Simulation summary

crystal  symmetry  case  lab value  method  remark  result
ordered LuAl0.5In0.5O3  No. 14  -  -  r2SCAN+rVV10  doubtful  hole mass (harmonic mean over directions) 2.631 m_e
monoclinic Cu2SiS3  -  +2.4% uniaxial strain along [001]  unstrained Cu2SiS3 (Cc): band gap 2.56 eV (powder)  PBE0  -  calculated band gap 3.02 eV
Al3Pd2Ag2  No. 44  -  -  PET-OMAD-S (machine-learned potential)  -  shear modulus (Hill average) 31.23 GPa; Young's modulus (Hill average) 86.45 GPa; highest zone-centre vibration of the computed cell 308.0 cm⁻¹; Poisson's ratio (Hill average) 0.384; longitudinal speed of sound in a polycrystal 4.567 km/s; transverse speed of sound in a polycrystal 1.981 km/s
Sc4ZnC2S  No. 187  -  -  HSE  -  calculated band gap 0.00 eV